{"formula": "Ga1 Si1", "sg": "Pm-3m", "xc": "r2SCAN meta-GGA", "remark": "doubtful: it includes the strain energy of another functional's geometry", "structural energy difference relative to the I-4m2 form [meV/atom]": 170.4}
{"formula": "t-selenium", "experiment": "volume = 26.10 Å³/atom (diffraction)", "xc": "GGA-PBE", "remark": "doubtful", "volume per atom [A^3/atom]": 29}
{"formula": "Ir2 Ni1 Pt1 Si4", "sg": "Pm", "case": "-2.4% (100) biaxial strain, out-of-plane dimension fixed", "xc": "GGA-PBE", "calculated E_g [eV]": 0.0}
{"formula": "sodium manganese dioxide (NaMnO2)", "sg": "P-1", "case": "-3.6% (001) biaxial strain, out-of-plane dimension fixed", "experiment": "unstrained NaMnO2 (P-1): ordered moment = 2.92 μB (for Mn, neutron powder diffraction)", "xc": "GGA-PBEsol", "maximum site-projected spin moment [μ_B]": 2.969, "mean in-plane stress σ_∥ (positive = tensile) [GPa]": -11.71}
{"formula": "Sc2 Se2 Te1", "case": "2D sheet, isotropic in-plane strain of -1.5%", "xc": "HSE03", "remark": "doubtful", "electron affinity [eV]": 4.8}
{"formula": "B2 In1 N4 Y1", "sg": "Cm", "xc": "WC", "calculated E_g (direct) [eV]": 0.645}
{"formula": "Al1 Ga1 In1 Sb3", "sg": "Cm", "xc": "PET-OMAD-S+D3(BJ) (machine-learned potential)", "elastic-constant Debye temperature T_D [K]": 225.9}
{"formula": "D022 niobium trialuminide", "case": "+1.2% [001] uniaxial strain", "xc": "PW91", "volume per atom [A^3/atom]": 16}
{"formula": "Se4 Sn1 Zr1", "case": "2D sheet, lattice fixed to that of ZrSnS4", "xc": "MACE-MPA-0 (machine-learned potential)", "lowest optical phonon frequency at Γ (imaginary shown as negative) [1/cm]": 44.68}
{"formula": "ZrTiO4", "sg": "P-4m2", "experiment": "ZrTiO4 (orthorhombic, Pbcn): density = 5.15 g/cm³ (theoretical density from unit cell)", "xc": "r2SCAN meta-GGA", "lattice constant a [Å]": 3.495, "length of lattice vector c [Å]": 5.198, "volumetric mass density [g/cm^3]": 5.310, "mean nearest-neighbor separation [Å]": 1.987}
{"formula": "Al1 C2 V3", "sg": "P6_3/mmc", "xc": "MACE-MPA-0 (machine-learned potential)", "remark": "without LO-TO splitting", "highest optical phonon frequency at Γ [1/cm]": 599}
{"formula": "tungsten disulphide (WS2)", "case": "2D sheet, isotropic in-plane strain of -2%", "xc": "GGA-PBE", "ionization potential [eV]": 5.6}
{"formula": "RbCuScN2", "sg": "P-4m2", "xc": "GGA-PBEsol", "magnetization M [μB per atom]": 0.0}
{"formula": "CrTiCN", "sg": "P4/mmm", "xc": "GGA-PBE", "magnetization M [μB per atom]": 0.4}
{"formula": "cubic barium chloride", "xc": "GGA-PBEsol", "harmonic mean of the directional hole effective masses [m_0]": 1.126}
{"formula": "SnCdSeTe", "sg": "P4/mmm", "xc": "r2SCAN meta-GGA", "formation enthalpy [eV atom⁻¹]": -0.4}